First-principles data

HSE06 run on Sc2AlO3N (R3m, No. 160) finished: calculated E_g^dir = 4.43 eV
r2SCAN run on MnReO4 (Cm, No. 8) finished: heat of formation = -1.8 eV per atom
r2SCAN run on W2Mo2B3 (Imm2, No. 44) finished: heat of formation = -0.3 eV per atom
r2SCAN run on Bi3ThO4F5 (P4, No. 75) finished: V/N = 15 A^3/atom
rev-vdW-DF2 run on Na2TiS3 (C2/m, No. 12) finished: heat of formation = -1.4 eV per atom
PBE run on TiWC2 (R-3m) finished: heat of formation = -0.4 eV per atom
r2SCAN+rVV10 run on PbPtF6 (R-3m, No. 166) finished: heat of formation = -2.0 eV per atom
r2SCAN+rVV10 run on scandium chloride (ScCl3) (R-3, No. 148) finished: total magnetic moment per atom = 0.0 Bohr magnetons per atom
PBEsol run on Tl2CdSnTe4 (I-42m, No. 121) finished: heat of formation = -0.3 eV per atom
HSE06+D3 run on LiAuBr4 (C2/c, No. 15) finished: calculated E_gap = 1.9 eV
PBE linear response, Monte Carlo run on ScHfFe4 (F-43m, No. 216), transition: Curie finished: Curie temperature from linear response = 825 K
HSE06+D3 run on LiCuSe (P63/mmc, No. 194) finished: heat of formation = -0.8 eV per atom
r2SCAN run on GdTi3Ni3Sn4 (R3m, No. 160) finished: largest atomic magnetic moment = 7.11 μ_B, magnetic polarization J = 0.39 T, absolute value of the spin polarization at E_F = 9 %, E(lowest non-FM order) − E(FM) = 0.0 meV per magnetic atom
r2SCAN run on Ti2Cu (I4/mmm, No. 139) finished: heat of formation = -0.1 eV per atom [lab value: formation enthalpy -24.6 kJ/mol (calorimetry)]
PBE run on digadolinium carbide (Gd2C) (P63/mmc, No. 194) finished: V/N = 23 A^3/atom
HSE06 run on Sc3SBr7 (P3m1, No. 156) finished: calculated E_g^dir = 3.65 eV